DFT results

PBE gives ZrN in P63/mmc (started as wurtzite) (remark: doubtful: it includes the strain energy of another functional's geometry) an energy relative to the NiAs type structure of -196.1 meV/atom.
PW91 gives Al$_2$Mn$_6$Pt in P$\bar{6}$2m, hexagonal (at 10 GPa) (remark: doubtful) a density of states within about 0.2 eV of the Fermi level of 1.111 states/eV per atom.
r2SCAN gives In2AsP in P3m1 a calculated smallest direct gap of 0.530 eV.
PBEsol predicts that GePdTi in P$\bar{6}$2m, hexagonal has a volume of 15.2 Å³/atom. Experiment gives it a volume of 15.52 Å³/atom (293 K, diffraction).
PBE predicts that delta3-MoN (-0.75% biaxial strain in the (0001) plane) has a lattice constant a of 5.703 Å, a lattice constant c of 5.678 Å, a density of 9.131 g/cm³, a mean distance to the nearest neighbour of 2.143 Å, a shortest distance from N to its first shell of neighbours of 2.126 Å and a longest distance from N to its first shell of neighbours of 2.222 Å. In experiments on unstrained MoN (hexagonal, N superlattice, P63mc), a = 5.725, c = 5.608 Å. In experiments on unstrained MoN (phase not stated), the density is 9180 kg/m³.
PBEsol gives GeLa$_2$O$_7$Si in Cm, monoclinic a volume of 15.1 Å³/atom.
PBE+D3(BJ) predicts that Al5P2As3 in R3m (+0.5% biaxial strain in the (0001) plane) has a mean electron mass of 0.35 m_e.
LDA (VWN) predicts that AgO$_4$Sr$_2$ in I4/mmm, tetragonal (+1.5% uniaxial strain along [100]) (remark: doubtful) has a density of states within about 0.2 eV of the Fermi level of 0.202 states/eV per atom.